Simulation summary

C3H7N5O6 [P-1]
functional: r2SCAN+rVV10
average volume per atom: 9 Å3/atom
lab value: volume = 9.56 Å³/atom (150 K, diffraction)

SnAuAg₅ [No. 15]
functional: r2SCAN meta-GGA
average volume per atom: 19 Å3/atom

NpPaMnO₆ [No. 15]
functional: r2SCAN+U
average volume per atom: 15 Å3/atom

VNb₂Si₂ [No. 127]
functional: r2SCAN meta-GGA
average volume per atom: 15 Å3/atom

Hf2Zn2Al [P4/mbm]
functional: r2SCAN meta-GGA
average volume per atom: 17 Å3/atom

C₈H₄IMnO₃ [No. 19]
functional: r2SCAN+rVV10
average volume per atom: 13 Å3/atom

MoV₃ [No. 225]
functional: r2SCAN meta-GGA
average volume per atom: 14 Å3/atom

HfTl₂Si₃O₉ [No. 176]
functional: r2SCAN meta-GGA
average volume per atom: 14 Å3/atom

C17H17BrN2 [P-1]
functional: r2SCAN+rVV10
average volume per atom: 9 Å3/atom

MnCa₅P₄ [No. 8]
functional: r2SCAN meta-GGA
average volume per atom: 24 Å3/atom

ZnBiLiO₄ [No. 74]
functional: r2SCAN meta-GGA
average volume per atom: 12 Å3/atom

InFeAg₂O₄ [No. 164]
functional: r2SCAN+U
average volume per atom: 14 Å3/atom